Formula	Space group	Functional	Result	lab value
NaLi3I4	Pca21	r2SCAN	ion-clamped dielectric constant 2.94	-
hexagonal Li3S	P63/m	r2SCAN	energy relative to the most stable decomposition products 112 meV per atom; electronic density of states at the Fermi level N(E_F) 0.07 per eV per atom	-
orthorhombic CeIr	Cmcm	r2SCAN	ΔH_f -0.86 eV per atom	-
hexagonal YRu3B2	P6/mmm	linear response in r²SCAN	λ_ep (r2SCAN) 0.66	electron–phonon coupling constant = 0.35 (polycrystal, by McMillan's formula, inverted McMillan formula)
tetragonal CuInGe2P4	I-42m	HSE06	calculated energy gap 0.36 eV	-
tetragonal RbTlH2S2	I4/m	a calculation of effective masses (r²SCAN on HSE06's structure, without spin-orbit coupling)	average hole effective mass (r2SCAN) 1.65 m₀; electron DOS mass 0.36 m₀; effective electron mass m_n* in the direction of lowest mass 0.29 m₀; electron effective mass in the heaviest direction 0.41 m₀; vertical energy gap from the conduction band edge to the next band up 0.71 eV; hole DOS mass 2.06 m₀	-
CaZnAl	Pnma	r2SCAN	net magnetization 0.00 Bohr magnetons per atom	-
rhombohedral Li4CuCl5	R3m	r²SCAN+rVV10	electron DOS mass 0.67 m₀; effective electron mass m_n* in the direction of lowest mass 0.39 m₀; electron effective mass in the heaviest direction 4.03 m₀; vertical energy gap from the conduction band edge to the next band up 1.54 eV; hole DOS mass 4.20 m₀; m_h* along the lightest direction 1.63 m₀	-
hexagonal TbNiAl	P-62m	PBEsol, at 300 K with vibrations	PBEsol volume at 300 K including vibrational effects 17.83 Å³ per atom	volume = 18.21 Å³/atom (diffraction)
orthorhombic Ba3Ti2O7	Fmm2	r2SCAN	ΔH_f -3.33 eV per atom	-
tetragonal Tl2MgI2Cl2	I4/mmm	DD-r²SCANH with spin-orbit coupling	DD-r2SCANH minimum direct gap minus fundamental gap 0.00 eV	-
cubic Na2TlBi	Fm-3m	HSE06	calculated smallest direct gap 0.43 eV	-